CdO in P63/mmc, (0001) surface, 7.1 Å film; r2SCAN meta-GGA; theoretical Eg: 0.82 eV [measured: bulk CdO (Fm-3m): optical gap 2.5 eV]
CrCo2Ge in Fm-3m, (110) face, 8.0 Å film; SevenNet-0 (machine-learned potential); surface energy σ: 1.47 J/m2
PtPdNi2Si4 in Pm; DFT (PBEsol); V/N: 13.3 Å3/atom
Sr2GaTe4 in P21/m; PET-OMAD-S (machine-learned potential); V/N: 32.3 Å3/atom
zinc telluride in P4_2/mnm, (100) face, 14.8 Å film; r2SCAN+SOC; theoretical lowest direct band-gap energy E_dir: 1.843 eV [measured: bulk ZnTe (F-43m): band gap 2.39 eV (2 K)]
TiCo in Pnma; optB88-vdW; DOS near EF (about ±0.2 eV): 0.870 states/eV per atom
La2Zn2In in P4/mbm, (100) face, 10.8 Å film; N12; work function Φ: 2.44 eV
GaAl2N2P in P3m1, Pb substituting for Al (site 3 of 4), 1 in 16; r2SCAN meta-GGA; substitution energy E_sub: 3.63 eV
chalcopyrite cadmium tin phosphide in I-42d, Se atom occupying a P lattice site, 1 in 16; optB88-vdW; theoretical electronic gap between occupied and empty levels: 0.000 eV
IrNiGe2 in Pmc2_1, (110) face, 9.1 Å film; TASK; work function Φ: 4.42 eV
Sr2PdCuAs4, thin (110)-oriented layer, about 8 Å thick (on the ordered crystal's own axes), with Pt for the outermost Pd; DFT (PBEsol); nearest-neighbor distance averaged over all atoms: 2.579 Å; vertical distance between the top and bottom atoms: 6.742 Å; nearest-neighbour separation between a substitutional atom and the host film: 2.366 Å
Au3Ag5 in I-4m2, (100) face, 4.1 Å film; SevenNet-0 (machine-learned potential); surface energy σ: 0.85 J/m2
Pd6Ag5Sn in P2/m, neutral Sn on the Ag site (next to 2 Ag, 8 Pd and 2 Sn), 24-atom cell, from the pure elements; GAM (remark: doubtful: it includes the strain energy of another functional's geometry); formation energy: -1.29 eV
RhBi4 in P4/nbm, (110) face, 6.6 Å film; HSE12s (remark: doubtful: it includes the strain energy of another functional's geometry); surface energy σ: 0.43 J/m2
Au6AgBi5In4 in Fmmm; HISS; theoretical Eg: 0.00 eV
Pb5SSe4 in I4/m, Sb atom occupying a Pb lattice site (next to 2 S and 4 Se), 1 in 15; DFT (PBEsol); substitution energy E_sub: 1.18 eV